formula; symmetry; case; observed; theory; remark; result
TiHf2S6; -; sheet; -; PW91; -; ionization energy 6.12 eV
Ga2In2SeTe3; Fmm2; -; -; MACE-MPA-0 (machine-learned potential); -; volume 30.5 Å³/atom
CuCo2Ni; P-6m2; -; -; PET-OMat-S (machine-learned potential); -; "elastic constant C44 58.94 GPa; Poisson's ratio (Hill average) 0.322; longitudinal speed of sound in a polycrystal 5.641 km/s; transverse speed of sound in a polycrystal 2.889 km/s; elastic Debye temperature 432.2 K"
Be2MgP2; P-3m1; -; -; DFT-PBEsol; -; computed smallest direct gap 2.672 eV
As2NaSn2; R-3m; -; a = 4.004, c = 27.594 Å (trigonal layered, SnAs bilayers, hexagonal setting, powder XRD); DFT-r2SCAN; -; "lattice constant a 4.027 Å; lattice constant c 27.66 Å; density 5.261 g/cm³; mean distance to the nearest neighbour 2.769 Å; shortest distance from Sn to its first shell of neighbours 2.690 Å; longest distance from Sn to its first shell of neighbours 2.690 Å"
NiSi8Ti7; Cm; under biaxial strain of -0.8% in the (100) plane; -; MACE-MPA-0 (machine-learned potential); -; "energy relative to the unstrained cell 1.370 meV/atom; mean in-plane stress, positive in tension -1.899 GPa"
Sr3BVO7; P63mc; -; -; PBE+U; -; net magnetic moment 0.00 μB/atom
GeO6Si2; C2; -; -; DFT (LDA); -; volume 12.1 Å³/atom
CNTi4; I-4m2; +2% strain applied along the [100] axis; -; DFT-PBEsol; -; "lattice constant c 8.767 Å; density 4.678 g/cm³; mean distance to the nearest neighbour 2.052 Å; shortest distance from Ti to its first shell of neighbours 2.040 Å; longest distance from Ti to its first shell of neighbours 2.129 Å; mean transverse strain -0.423 %"
GaInO3; R-3; uniaxially strained by +1% along [1-100], zero transverse strain; unstrained GaInO3 (β-Ga2O3 type, C2/m): band gap = 3.3 eV (approximate); DFT-PBE; -; computed smallest direct gap 1.794 eV
Bi2GaO6Sc; R3; -1% strain applied along the [0001] axis; -; MACE-MPA-0 (machine-learned potential); -; "energy relative to the unstrained cell 0.543 meV/atom; uniaxial stress, positive in tension -1.266 GPa"
CrMnO4; Cmmm; at 10 GPa; Mn0.5Cr0.5O2 (alloy, orthorhombically distorted rutile, CaCl2 type, Pnnm) at ambient pressure: saturation moment per atom = 0.107 μB; DFT-r2SCAN; -; net magnetic moment 0.17 μB/atom
SnSi5Ge6; Cm; -; -; GFN1-xTB (tight binding); doubtful: the gap is so narrow that the bands may be inverted; mean electron effective mass 0.30 m_e
Al2GaInN4; P-42m; (001) biaxial strain, ε∥ = +1%, ε⊥ = 0; -; DFT-PBEsol; without LO-TO splitting; highest zone-center phonon frequency 651 cm-1
CuZr; Cm; -; -; DFT (LDA); -; density of states within about 0.2 eV of the Fermi level 1.002 states/eV per atom
marcasite FeS2; Pnnm; -; -; DFT-r2SCAN; -; computed smallest direct gap 1.705 eV
LaTaO4; Cmc21; -; volume = 13.61 Å³/atom (diffraction); SevenNet-0 (machine-learned potential); -; volume 14.1 Å³/atom
C2HfNb; P4/mmm; -; -; DFT-PBE; -; "elastic constant C13 107.1 GPa; elastic constant C33 616.8 GPa; elastic constant C44 177.9 GPa; Drude plasma energy (mean over directions) 6.031 eV; Drude plasma energy (in the basal plane) 5.808 eV; Drude plasma energy (along c) 6.455 eV"
B3N8Ta3; P-6; -; -; DFT-r2SCAN; -; mean electron effective mass 1.04 m_e
ZnSiO3; Ibam; +1.5% uniaxial strain along [100], other dimensions held; -; PET-OMat-S (machine-learned potential); -; "energy relative to the unstrained cell 1.346 meV/atom; uniaxial stress, positive in tension 1.982 GPa"
Cd5SeTe4; R3m; under biaxial strain of -0.8% in the (0001) plane; -; DFT-PBEsol; -; "lattice constant a 4.501 Å; lattice constant c 55.87 Å; density 5.851 g/cm³; mean distance to the nearest neighbour 2.749 Å; shortest distance from Te to its first shell of neighbours 2.786 Å; longest distance from Te to its first shell of neighbours 2.814 Å"
cubic O2Zr; -; -; "Young's modulus = 200 GPa (cubic, ceramic, 293 K), C11 = 410 GPa (cubic, single crystal, Y2O3-stabilised, 4-20 wt% Y2O3), C12 = 110 GPa (cubic, single crystal), C44 = 60 GPa (cubic, single crystal); O2Zr (baddeleyite, P21/c): shear modulus = 97 GPa"; DFT-PBEsol; -; "shear modulus (Hill average) 111.1 GPa; Young's modulus (Hill average) 290.9 GPa; elastic constant C11 550.3 GPa; elastic constant C12 107.2 GPa; elastic constant C44 67.22 GPa"
O3SnZr; P4mm; -; -; DFT-PBEsol; -; volume 14.2 Å³/atom
LaO6Sn2Ta; C2/m; -; -; DFT-PBE; -; mean electron effective mass 0.41 m_e
CdCu2Se4Si; I-4; +0.5% strain applied along the [001] axis; -; DFT-PBEsol; -; "lattice constant a 5.596 Å; lattice constant c 11.30 Å; density 5.476 g/cm³; mean distance to the nearest neighbour 2.379 Å; shortest distance from Cu to its first shell of neighbours 2.384 Å; longest distance from Cu to its first shell of neighbours 2.422 Å"
CaO6SrTi2; I-42m; -; -; DFT-r2SCAN; -; volume 11.5 Å³/atom
B2NSb; P-6m2; -; -; rev-vdW-DF2; -; volume 18.0 Å³/atom
AuHgPb8; C222; (010) biaxial strain, ε∥ = +3%, ε⊥ = 0; -; DFT-PBE; doubtful; "density of states at the Fermi level 0.509 states/eV per atom; energy relative to the unstrained cell 12.05 meV/atom"
Cs2TaNbO6; P4/mmm; -; -; DFT-r2SCAN; -; mean electron effective mass 0.43 m_e
Zr2Br5Cl3; P1; -1.2% biaxial strain in the (010) plane; -; PET-OMat-S+D3(BJ) (machine-learned potential); -; "energy relative to the unstrained cell 0.961 meV/atom; mean in-plane stress, positive in tension -0.432 GPa"
Ni4SiGe3; Pmn21; +1% uniaxial strain along [001]; -; PET-OMat-S (machine-learned potential); -; volume 13.3 Å³/atom
S4SnTi; Imma; -; -; DFT-PBEsol; -; volume 21.5 Å³/atom